Simulation summary

[r²SCAN] Fe-Co-Al compound FeCo4Al (#12): calculated band gap = 0.00 eV
[r2SCAN+rVV10] Hg3Sb4Te4F28 (P-1): volume = 16.2 Å³/atom
[r²SCAN] Ni2VPb (Pmmn): energy of formation = 0.02 eV/atom
[r2SCAN+rVV10] SbAs7O20 (01-2) surface (#1) (remark: may be polar): surface energy = 1.37 J/m2
[r²SCAN] CdZnSeS (R3m): volume = 24.0 Å³/atom
[r²SCAN] LaScS3 (lanthanum scandium sulfide) (#62): net moment = 0.00 μB/atom
[r²SCAN] Al (#213): energy of formation = 0.08 eV/atom
[PBEsol] TaWB2 (tantalum tungsten boride) (#12): bulk modulus = 331 GPa; vs measured: Ta0.5W0.5B (alloy, Cmcm): bulk modulus 337 GPa (radial X-ray diffraction in a diamond-anvil cell)
[r²SCAN] CaGe2S2 (#164): bulk modulus = 56 GPa
[derived from a search for surface states (r2SCAN+rVV10)] CaAg2Sn2Cl8 (calcium silver tin chloride) (#34): share of the crystal's semilocal gap that the face keeps = 100 %
[r2SCAN+rVV10] Ag12Cd5AlSn5MoTe12Se12 (#5): energy of formation = -0.27 eV/atom
[PBEsol ΔSCF, scaled to measurement] RbBaCaH3S (P4/nmm): estimated energy of Ce³⁺'s lowest 4f-5d absorption = 2.15 eV
[r²SCAN] Ti4V2Ga2Ge4C3 (#36): shear modulus = 98 GPa, Young's modulus = 242 GPa
[r²SCAN] LaYAl2O6 (lanthanum yttrium aluminum oxide) (#57), face: (0 0 1): surface energy of the lowest termination of (001) = 1.53 J/m²
[the study of a defect (r2SCAN+rVV10, against HSE06's band edges)] Li2SiS3 (Cmc21), P on S's site: defect's formation energy in mid-gap, under the growth that favours it = 0.94 eV
[HSE06] AgZn2AlS4 (silver zinc aluminum sulfide) (#121): calculated band gap = 3.03 eV